First-principles data

rhombohedral CuCa2B (space group R3m, No. 160) by GGA-PBEsol => volume 22.3 Å³ per atom
RbNaSb2S4 (space group C2) by r2SCANh+SOC => volume 29.2 Å³ per atom
monoclinic ordered ZnS0.6Te0.4 (space group C2, No. 5) by GGA-PBEsol => volume 22.3 Å³ per atom
monoclinic Al3CuLa2 (space group Cm, No. 8) by HSE => volume 22.9 Å³ per atom
trigonal Al3BN2Sb2 (space group P3m1, No. 156) by GGA-PBEsol => volume 16.0 Å³ per atom
tetragonal Cu2RhMg3 (space group P4/mmm, No. 123) by PET-OMAD-S (machine-learned potential) => volume 14.9 Å³ per atom
monoclinic TiW2S5Te (space group Cm, No. 8) by rVV10 => volume 20.6 Å³ per atom
2H-CrS2 (space group P63/mmc) by HSE06+D3 => volume 16.0 Å³ per atom
orthorhombic AlIn4PN4 (space group Imm2, No. 44) by PET-MAD-S 1.6 (machine-learned potential) => volume 16.2 Å³ per atom
rhombohedral ordered Mg0.25Cd0.5Zn0.25Te (space group R3m, No. 160) by r²SCAN => volume 33.2 Å³ per atom
tetragonal GaZnTi2 (space group P4/mmm, No. 123) by GGA-PBEsol => volume 14.9 Å³ per atom
Ga5As4Sb (space group R3m), at 6 GPa by HSE => volume 22.4 Å³ per atom
Nb3AlC2 (space group P63/mmc) by r2SCAN+SOC => volume 13.4 Å³ per atom
ThOsH6 (space group R-3m) by SCAN+rVV10 => volume 8.5 Å³ per atom
B4PAsSb2 (space group Pmm2), at 6 GPa by rSCAN => volume 14.6 Å³ per atom
trigonal Mo3TiS6Te2 (space group P3m1, No. 156) by HSE06+D3(BJ) => volume 18.3 Å³ per atom
tetragonal ordered ZnS0.75Se0.25 (space group P-4m2, No. 115), 16 GPa by Stillinger-Weber (force field) => volume 18.4 Å³ per atom
delta-SnAu, ε_[1-100] = +2%, uniaxial by TM => volume 22.4 Å³ per atom [experiment: unstrained SnAu (P63/mmc): volume = 22.35 Å³/atom (diffraction)]
KRbO2 (space group Imm2) by HSE => volume 21.1 Å³ per atom
orthorhombic Ga2Ru (space group Fddd, No. 70), ε_biax = +2% in the (100) plane by r2SCAN-L => volume 14.6 Å³ per atom
tetragonal AlHg2CuTe4 (space group I-42m, No. 121) by r2SCANh+SOC => volume 30.8 Å³ per atom
cubic InAuScLi (space group F-43m, No. 216) by GGA-PBEsol => volume 17.5 Å³ per atom
Sc2PN (space group P4/mmm) by GGA-PBEsol => volume 14.8 Å³ per atom
L10 PdPt (space group P4/mmm, No. 123) by MACE-MPA-0 (machine-learned potential) => volume 15.7 Å³ per atom
monoclinic ordered In0.75Al0.25As (space group Pm, No. 6) by rMS-RPBEl => volume 27.6 Å³ per atom
trigonal PbLaSbO6 (space group P312, No. 149), ε_biax = -1% in the (11-20) plane by SCAN => volume 14.7 Å³ per atom
Rh3Zn (space group P4/mmm) by GGA-PBEsol => volume 13.4 Å³ per atom
rhombohedral AuHf2C (space group R3m, No. 160) by rev-vdW-DF2 => volume 16.2 Å³ per atom
cubic perovskite cesium calcium bromide (space group Pm-3m, No. 221), ε_[001] = +0.5%, uniaxial by r²SCAN => volume 37.4 Å³ per atom
InAl3As4 (space group I-42m) by GGA-PBEsol => volume 24.1 Å³ per atom
orthorhombic ordered In0.8Al0.2P (space group Imm2, No. 44) by GGA-PBEsol => volume 24.3 Å³ per atom
AlPt2In (space group Cmcm) by LDA => volume 16.9 Å³ per atom